{"compound": "NaO3", "space_group": "P21", "method": "GGA-PBEsol", "atomic volume [Å3/atom]": 13.4, "measured": "NaO3 (Imm2): volume 13.33 Å³/atom (diffraction)"}